First-principles data

BEEF-vdW gives LaNaOTe (P4/nmm) (on the lattice of LaNaOSe) (remark: without LO-TO splitting) a top optical phonon of 441 cm⁻¹.

optB88-vdW gives Ca₂IrCuN₂ (Pmmm) (remark: without LO-TO splitting) a top optical phonon of 943 cm⁻¹.

r²SCAN predicts that CsAgF₅ (C2/m) (remark: without LO-TO splitting) has a top optical phonon of 604 cm⁻¹.

r²SCAN predicts that InGaS2 (I4/mcm) (remark: without LO-TO splitting) has a top optical phonon of 397 cm⁻¹.

GGA-PBEsol predicts that ordered Mg₀.₅Zn₀.₅O (I4₁/amd) (remark: without LO-TO splitting) has a top optical phonon of 490 cm⁻¹.

SevenNet-0 (machine-learned potential) gives NiGe (P213) (remark: without LO-TO splitting) a top optical phonon of 243 cm⁻¹.

PET-OMat-S (machine-learned potential) gives Ruddlesden-Popper Sr₃Fe₂O₆ (shear strain of +3% between the [001] and [110] directions) (remark: not the ground state; without LO-TO splitting) a top optical phonon of 626 cm⁻¹.

r²SCAN gives Ti₃N₄ (R3̄m) (remark: without LO-TO splitting) a top optical phonon of 715 cm⁻¹.

r²SCAN+D3(BJ) gives CuC₄N₃ (Ima2) (lattice fixed to that of AgC₄N₃) (remark: without LO-TO splitting) a top optical phonon of 2215 cm⁻¹.

r²SCAN predicts that L10 AuCu (-0.8% [001] uniaxial strain) (remark: without LO-TO splitting) has a top optical phonon of 193 cm⁻¹.

r²SCAN predicts that Ta₂BeCo₃ (R3̄m) (lattice fixed to that of Ta₂BeNb₃) (remark: without LO-TO splitting) has a top optical phonon of 339 cm⁻¹.

HSE06 predicts that BaCo₂Ge₂ (I4/mmm) (lattice fixed to that of CaCo₂Ge₂) (remark: without LO-TO splitting) has a top optical phonon of 345 cm⁻¹.

GGA-PBEsol predicts that AgZnIn₂ (Amm2) (remark: without LO-TO splitting) has a top optical phonon of 173 cm⁻¹.

GGA-PBEsol predicts that NaMgSbO4 (I-4) (at 20 GPa) (remark: without LO-TO splitting) has a top optical phonon of 742 cm⁻¹.

PET-OMAD-S (machine-learned potential) gives Cu2ZnSnS4 (P-42m) (remark: without LO-TO splitting) a top optical phonon of 319 cm⁻¹. As measured, Cu2ZnSnS4 (I-4) has a highest zone-centre phonon of 352 cm⁻¹ (single crystal, polarised Raman scattering).

r²SCAN gives HgZn3Se4 (R3m) (remark: without LO-TO splitting) a top optical phonon of 233 cm⁻¹.